compound, space group, experiment, functional, bulk modulus B0 [GPa]
rock salt zinc monoxide, -, "bulk modulus = 202.5 GPa (powder, 300 K, high-pressure X-ray diffraction)", r2SCAN, 193
FePdAl2, Fm-3m, -, r2SCAN+rVV10, 143
Ta2VO6, P42/mnm, -, r2SCAN+U, 206
Ta2Ru3, P-1, -, r2SCAN, 273